First-principles data

1. MgCdPd3Si (R3m), +0.8% uniaxial strain along [1-100]: PBEsol electronic density of states near the Fermi level (within about 0.2 eV) 0.211 states/eV per atom, elastic strain energy 0.511 meV atom⁻¹, uniaxial normal stress (compression negative) 1.267 GPa
2. hexagonal LiRh (No. 187): HSE06 (remark: without LO-TO splitting) top zone-centre optical mode 428 cm-1
3. triclinic HgP₃SbSn₂Zn (No. 1): HSE06 computed energy gap 0.60 eV
4. orthorhombic HfSr₂Te₄ (No. 55): PET-OMat-S (machine-learned potential) (remark: without LO-TO splitting) top zone-centre optical mode 157 cm-1
5. monoclinic Ag₂In₂SSe₃ (No. 6): HSE06 formation energy -0.48 eV/atom
6. trigonal HgMg₂S₄Zn (No. 156): PBEsol (remark: doubtful) total (electronic + ionic) dielectric constant 9.7
7. CrAg3Se4 (P-43m): HSE06 (remark: doubtful: the cell isn't fully relaxed) formation energy -0.18 eV/atom
8. monoclinic Pb₂S₃Sn (No. 11): HISS computed lowest direct bandgap 0.395 eV
9. tetragonal NiSc₂Zn (No. 123): LDA (VWN) computed energy gap 0.00 eV
10. hexagonal AsK₃: PBEsol volume per atom 36.6 Å^3/atom [observed: volume 36.99 Å³/atom (diffraction)]
11. MoAlSi (P3212): r2SCAN electronic density of states near the Fermi level (within about 0.2 eV) 0.508 states/eV per atom
12. rhombohedral Be₂Cd₂S₃Se (No. 160), -1.5% uniaxial deformation along [1-100], cell otherwise fixed: sX-LDA computed energy gap 2.17 eV